Calculated properties

| compound | symmetry | case | theory | remark | result | measured |
|---|---|---|---|---|---|---|
| PoSe₂ | C2/m, no. 12 | - | r²SCAN+rVV10 | - | formation energy from the elements -0.06 eV atom⁻¹ | - |
| AgNiS₂ | P6₃/mmc, no. 194 | ε_biax = +2.25% in the (0001) plane | DFT-PBEsol | - | DOS within ~0.2 eV of EF 0.642 states/eV per atom; strain energy 7.171 meV per atom; average in-plane normal stress (+ tensile, − compressive) 3.025 GPa | - |
| HfNb₃In₂ | P1, no. 1 | ε_biax = -1% in the (001) plane | HSE12+SOC | - | DOS within ~0.4 eV of EF 0.489 states/eV per atom | - |
| C₁₇H₂₂B₁₀ | P1̄, no. 2 | at 0.5 GPa | r²SCAN+D3(BJ) | - | mean atomic volume 8.7 A^3/atom | C17H22B10 (P-1) at ambient pressure: volume 9.63 Å³/atom (293 K, diffraction) |
| AgAuSn | F4̄3m, no. 216 | - | M06-SX | - | DOS within ~0.2 eV of EF 0.304 states/eV per atom; avg. Fermi velocity vF 13.83 10⁵ m/s | - |
| Ag₂Cr₂SnS₆ | C2/c, no. 15 | - | DFT-r2SCAN | - | mean atomic volume 22.2 A^3/atom | - |
| MnFe₂Cd | P4/mmm, no. 123 | - | DFT-PBEsol | - | computed bandgap 0.00 eV | - |
| Li₃N | Pm3̄m, no. 221 | - | DFT-HSE06 | - | median optical transition energy E_med 4.579 eV | - |
| Ni2Au3CuSn6 | P-31c | at 8 GPa | DFT-r2SCAN | - | DOS within ~0.4 eV of EF 0.342 states/eV per atom | - |
| Ti₈Al₄CN₃ | P3̄m1, no. 164 | -3% axial strain along [11̄00] at fixed cross-section | DFT-PBEsol | - | DOS within ~0.4 eV of EF 0.423 states/eV per atom; strain energy 12.51 meV per atom; tension-positive uniaxial stress -10.61 GPa | - |
| MnFe₁₁Pt₂Pd₂ | Amm2, no. 38 | ε_biax = -1.6% in the (100) plane | DFT-PBEsol | - | mean atomic volume 12.3 A^3/atom | - |
| AgCeCu₂ | P6₃/mmc, no. 194 | - | PBEsol+SOC | - | max. atomic spin moment ms 0.365 μB; largest single-atom μ_orb (magnitude) 0.357 μB | - |
| SnGeBi4Te8 | Cm | - | vdW-DF-C09 | - | computed bandgap 0.21 eV | - |
| Nb₄Cu₃ | P6/mmm, no. 191 | - | SCAN+rVV10 | doubtful: the cell isn't fully relaxed | DOS within ~0.2 eV of EF 0.818 states/eV per atom | - |
| EuCu2Si2 | I4/mmm | at 16 GPa | MACE-MPA-0 (machine-learned potential) | - | mean atomic volume 14.9 A^3/atom | - |
| Mn2IrO4 | P2/m | - | optB88-vdW | doubtful: the gap is so narrow that the bands may be crossed or inverted | computed bandgap 0.08 eV | - |
| Pt5Zn3 | Pbam | - | DFT-HSE06 | - | mean atomic volume 14.6 A^3/atom | - |
| As₃N₅ | C2/c, no. 15 | - | DFT-PBEsol | - | mean atomic volume 15.4 A^3/atom | - |
| Ti₂TaS₆ | C2/m, no. 12 | - | rVV10 | - | mean atomic volume 19.7 A^3/atom | - |
| KAuTeSe₂ | C2/c, no. 15 | - | DFT-PBEsol | - | ρ_calc 6.030 g cm⁻³; average nearest-neighbor distance 2.643 Å; cell parameter a 6.725 Å; unit-cell edge length b 11.62 Å; cell parameter along the c axis 7.527 Å; β (conventional cell) 102.5 ° | - |
| Cu4S3Se | P-4m2 | - | DFT-PBEsol | - | computed bandgap 0.00 eV | - |
| Cd₆Ni₂Pt | P3̄m1, no. 164 | - | DFT-PBEsol | - | DOS within ~0.2 eV of EF 0.472 states/eV per atom | - |
| LiGeBiTe₃ | P3m1, no. 156 | - | DFT-r2SCAN | - | Debye characteristic temperature from elastic data 154.5 K | - |
| TaV₅O₁₂ | C2/m, no. 12 | - | DFT-r2SCAN | - | DOS within ~0.4 eV of EF 0.355 states/eV per atom; degree of spin polarisation around EF 99.94 %; max. atomic spin moment ms 1.331 μB | - |